Calculated properties

Calculations on FeNiGe2 (space group Pmc21) (biaxial ε∥ = -2.25%, (001) plane) with WC yield a density of states within about 0.2 eV of the Fermi level of 0.732 states/eV per atom, a spin polarisation near the Fermi level of -49.58 % and a largest spin moment on one atom of 1.118 μB.
Calculations on corundum-type Ti2O3 (space group R-3c) with revPBE (remark: doubtful) yield a density of states within about 0.2 eV of the Fermi level of 0.348 states/eV per atom.
Calculations on ScNbGe4 (space group F222) (using the ScNbSi4 cell parameters) with DFT-PBE yield a density of states within about 0.2 eV of the Fermi level of 0.319 states/eV per atom.
Calculations on BaTi2SnS6 (space group P4/mmm) (at a pressure of 0.5 GPa) with DFT (r2SCAN) (remark: doubtful) yield a density of states within about 0.2 eV of the Fermi level of 0.186 states/eV per atom.
With DFT (r2SCAN), we obtain for L12 MnZn3 (space group Pm-3m) (on the lattice of TiZn3) a density of states within about 0.2 eV of the Fermi level of 0.484 states/eV per atom, a mean Fermi velocity of 6.927 10⁵ m/s, a spin polarisation near the Fermi level of -46.37 % and a largest spin moment on one atom of 3.717 μB. In experiments on unstrained MnZn3 (α), the ordered moment is 2.5 μB (for Mn, neutron diffraction).
Calculations on MnAlSn (space group P4/nmm) with DFT (LDA) yield a density of states within about 0.2 eV of the Fermi level of 0.697 states/eV per atom, a spin polarisation near the Fermi level of -54.32 % and a largest spin moment on one atom of 1.726 μB.
With DFT-PBEsol, we obtain for MoSiC2 (space group P3m1) (+2.4% biaxial strain in (0001), no Poisson relaxation) a density of states within about 0.2 eV of the Fermi level of 0.313 states/eV per atom and a mean Fermi velocity of 3.333 10⁵ m/s.
With DFT (r2SCAN), we obtain for fcc Ir a density of states within about 0.2 eV of the Fermi level of 0.910 states/eV per atom, a mean Fermi velocity of 7.916 10⁵ m/s, a Drude plasma energy (mean over directions) of 10.60 eV and a resistivity times mean free path, ρλ (mean over directions) of 3.755 10⁻¹⁶ Ω m². In the lab, Ir (Fm-3m) shows a product of resistivity and mean free path of 3.8 10⁻¹⁶ Ω m² (film, 295 K, by Fuchs' model, Fuchs-Sondheimer fit of resistivity against thickness).
Calculations on NbW2Si6 (space group C222) with DFT (r2SCAN) yield a density of states within about 0.2 eV of the Fermi level of 0.226 states/eV per atom.
Calculations on InPt (space group Pm-3m) with DFT (r2SCAN) yield a density of states within about 0.2 eV of the Fermi level of 0.331 states/eV per atom and a mean Fermi velocity of 10.94 10⁵ m/s.
Calculations on a sheet of NbMoS4 with PW91 yield a density of states within about 0.2 eV of the Fermi level of 0.492 states/eV per atom.
With DFT (r2SCAN), we obtain for hexagonal MoP (biaxial ε∥ = -1%, (0001) plane) a density of states within about 0.2 eV of the Fermi level of 0.351 states/eV per atom, a mean Fermi velocity of 6.726 10⁵ m/s, an energy relative to the unstrained cell of 3.757 meV/atom and a mean in-plane stress, positive in tension of -4.181 GPa.
With DFT-PBE, we obtain for GaAl3 (space group C2/m) (+1.5% biaxial strain in the (001) plane) a density of states within about 0.2 eV of the Fermi level of 0.407 states/eV per atom, an energy relative to the unstrained cell of 2.437 meV/atom and a mean in-plane stress, positive in tension of 1.596 GPa.
With AM05, we obtain for MnFeCo3Ni3 (space group P4mm) a density of states within about 0.2 eV of the Fermi level of 1.239 states/eV per atom, a spin polarisation near the Fermi level of -0.66 % and a largest spin moment on one atom of 2.625 μB.
With vdW-DF-cx, we obtain for Ba2ZrNbO6 (space group P4/mmm) a density of states within about 0.2 eV of the Fermi level of 0.239 states/eV per atom.
Calculations on FeCo3 (space group Pmmm) with DFT-PBE yield a density of states within about 0.2 eV of the Fermi level of 0.952 states/eV per atom, a mean Fermi velocity of 3.169 10⁵ m/s, a spin polarisation near the Fermi level of -56.17 % and a largest spin moment on one atom of 2.493 μB.